We ran PBEsol on zinc-blende indium antimonide and found that its volume per atom is 34.7 Å3/atom. In the lab, InSb (F-43m) shows a volume of 33.85 Å³/atom (diffraction).
When fcc strontium is calculated with PET-OMAD-S (machine-learned potential), the volume per atom is 52.0 Å3/atom. In the lab, it shows a volume of 56.32 Å³/atom (diffraction).